When ScGaO3 (P63/mmc) is calculated with HSE06, the calculated band-gap energy is 4.71 eV. When ScCsTeSe (P2₁/m) is calculated with r2SCAN+rVV10, the calculated band-gap energy is 1.15 eV. We ran HSE06 on Be₂SiO₄ (R-3) and found that its calculated band-gap energy is 7.89 eV. In experiments on it, the band gap is 8.5 eV (single crystal, 300 K, estimate from VUV reflection and luminescence excitation spectra). When ordered In₀.₇₅Al₀.₂₅Se (I-42m) is calculated with HSE06, the calculated band-gap energy is 0.35 eV. We ran r2SCAN on PrAu2Ga2 (P4/nmm) (remark: 4f levels left out) and found that its calculated band-gap energy is 0.00 eV. When Cd₂Ca₈As₂S₇ (R-3m) is calculated with HSE06, the calculated band-gap energy is 1.46 eV. When (SF6)(F2) (R-3) is calculated with HSE06, the calculated band-gap energy is 7.12 eV. We ran r2SCANh on ZrCa₂O₃ (P6₃/mmc) and found that its calculated band-gap energy is 1.20 eV. When Cu₂LiSi (Fm-3m) is calculated with r2SCAN, the calculated band-gap energy is 0.00 eV. We ran HSE06 on Zn₂SiO₄ phase III and found that its calculated band-gap energy is 4.71 eV. When Zn2SiO4 (willemite, R-3) is measured, the band gap is 5.4 eV. We ran HSE06 on Al₃Mg₅CaK₃P₈ (P1) and found that its calculated band-gap energy is 2.35 eV. When CsGaSb4 (Pnma) is calculated with HSE06, the calculated band-gap energy is 0.88 eV.